Computed values

| Crystal | Symmetry | Theory | Volume [Å³ per atom] | observed |
|---|---|---|---|---|
| orthorhombic ruthenium nickel silicide RuNiSi₂ | Pmn2₁, #31 | SevenNet-0 (machine-learned potential) | 13 | - |
| triclinic SnSi₂S₅O | P1, #1 | GGA-PBEsol | 22 | - |
| pyrite PtP₂ | - | MACE-MPA-0 (machine-learned potential) | 16 | volume 15.40 Å³/atom (diffraction) |
| orthorhombic Ni₃Sn₂ | - | r²SCAN | 15 | - |
| monoclinic Bi₂InSbTe₆ | Cm, #8 | PBE+D3(BJ) | 32 | - |
| KHg2 | Imma | GGA-PBEsol | 30 | volume 30.55 Å³/atom (diffraction) |
| orthorhombic intermetallic Na₄PdAu₃Pb₄ | C222, #21 | PET-OMat-S (machine-learned potential) | 25 | - |
| monoclinic Mg₂ZnSi₃N₆ | Cm, #8 | PET-OMAD-S+D3(BJ) (machine-learned potential) | 10 | - |